| Crystal | Space group | Case | lab value | Theory | Remark | Result |
|---|---|---|---|---|---|---|
| layered hexagonal (held flat) GaN with Mg on 8.33% of the cation sites and Hf on 8.33% of the cation sites | - | stress-free, one quasi-random Ga40Mg4Hf4N48 cell | - | LDA | not checked against measurements | cell parameter a 3.338 Å; unit-cell dimension along the c axis 4.609 Å |
| antiperovskite Y3InC | - | - | a = 4.902 Å (single crystal, single-crystal diffraction) | r2SCAN | - | unit-cell edge length a 4.919 Å |
| layered hexagonal (held flat) AlN with Ca on 12.5% of the cation sites and Ti on 12.5% of the cation sites | - | stress-free, one quasi-random Al36Ca6Ti6N48 cell | - | r2SCAN | not checked against measurements | cell parameter a 3.399 Å; unit-cell dimension along the c axis 4.283 Å |
| layered hexagonal (held flat) AlN with Sc on 41.7% of the cation sites | - | clamped to the wurtzite phase's (0001) plane at -1% biaxial strain, one quasi-random Al28Sc20N48 cell | - | PBEsol | not checked against measurements | cell parameter a 3.285 Å; unit-cell dimension along the c axis 4.494 Å |
| HfO2 in the polar orthorhombic Pca2_1 phase | - | film orientation (111), biaxial strain ε = +3% | - | r²SCAN+rVV10 | not checked against measurements | cell parameter a 5.307 Å; b-axis lattice constant 5.083 Å; unit-cell dimension along the c axis 5.091 Å |
| layered hexagonal AlN co-doped with 8.33 cat% Mg and 8.33 cat% Si, held flat | - | 0 GPa, Al40Mg4Si4N48 quasirandom supercell, single configuration | - | LDA | not checked against measurements | cell parameter a 3.284 Å; unit-cell dimension along the c axis 4.100 Å |
| GaN:Sc (45.8 cat%), layered hexagonal structure with the layers fixed flat | - | 0 GPa, Ga26Sc22N48 quasirandom supercell, single configuration | - | LDA | - | cell parameter a 3.476 Å; unit-cell dimension along the c axis 4.449 Å |
| MgNi6Si6 | P6/mmm | - | - | r2SCAN | - | unit-cell edge length a 4.855 Å; length of lattice vector c 7.593 Å |
| wurtzite Al0.75Sc0.25N with Y on 8.33% of the cation sites | - | (0001) film at 0% biaxial strain, one quasi-random Al32Sc12Y4N48 cell | - | r²SCAN+rVV10 | not checked against measurements | cell parameter a 3.284 Å; unit-cell dimension along the c axis 5.032 Å |
| Al- and Ta-codoped o-HfO2 (Pca2₁), Al at 6.25% and Ta at 6.25% of the cation sublattice | - | (001) film, biaxial strain ε = -2%, one quasi-random cation arrangement in a Hf28Al2Ta2O64 cell | - | r²SCAN+rVV10 | not checked against measurements | cell parameter a 5.129 Å; b-axis lattice constant 4.880 Å; unit-cell dimension along the c axis 5.087 Å |
| Hf0.75Zr0.25O2:Ba (Pca2₁, 3.12% cation-site substitution, 1.56% of O sites vacant for charge balance) | - | 0 GPa, Hf23Zr8BaO63 quasirandom supercell, single configuration | - | LDA | not checked against measurements | cell parameter a 5.210 Å; b-axis lattice constant 4.988 Å; unit-cell dimension along the c axis 5.031 Å |
| Ge-doped polar orthorhombic (Pca2_1) ZrO2 with Ge on 3.12% of the cation sites and uncompensated vacancies on 3.12% of the O sites | - | 0 GPa, Zr31GeO62 quasirandom supercell, single configuration | - | HSE06 | not checked against measurements | cell parameter a 5.277 Å; b-axis lattice constant 5.053 Å; unit-cell dimension along the c axis 5.095 Å |
| anatase TiO2 | - | (101) film at +1% biaxial strain, space group C2/m, the ideal anatase cell's axes | - | LDA | not checked against measurements | lattice parameter along the a axis 3.719 Å; b-axis length 3.780 Å; length of lattice vector c 9.527 Å; unit-cell volume per formula unit (V/Z) 33.48 Å³; greatest deviation of any interaxial angle from 90° 0.8 ° |
| AlN (wurtzite), Sc content 50% of all cation sites, adjacent basal planes filled in turn by Sc | - | no external stress, supercell composition Al24Sc24N48 | - | PBEsol | - | cell parameter a 3.305 Å; unit-cell dimension along the c axis 5.173 Å |
| Nb,N-codoped polar orthorhombic Hf0.5Zr0.5O2 (Pca2₁) with Nb on 12.5% of cation sites and N on 6.25% of anion sites | - | 0 GPa, Hf14Zr14Nb4O60N4 quasirandom supercell, single configuration | - | HSE06 | not checked against measurements | cell parameter a 5.248 Å; b-axis lattice constant 5.023 Å; unit-cell dimension along the c axis 5.062 Å |
| Al0.75Sc0.25N:La (2.08 cat%), layered hexagonal structure with the layers fixed flat | - | 0 GPa, Al35Sc12LaN48 quasirandom supercell, single configuration | - | r²SCAN+rVV10 | not checked against measurements | cell parameter a 3.415 Å; unit-cell dimension along the c axis 4.289 Å |